formula, space group, system, theory, remark, calculated band gap E_g [eV], measured
Cd₃Zn₃STe₅, No. 8, "(001) biaxial strain, ε = -1%", DFT-PBE, -, 0.68, -
Pb2TiRuO6, P4/mmm, -, DFT-HSE06, "doubtful: a missing or small moment may come from starting with too little spin, or none", 0.00, -
BiSbAs₂O₈, No. 6, -, rVV10, -, 3.06, -
CdMnTe₂, No. 160, -, rSCAN, not the ground state, 0.96, "CdMnTe2 (alloy, F-43m): band gap 2.1 eV (293 K, optical absorption edge)"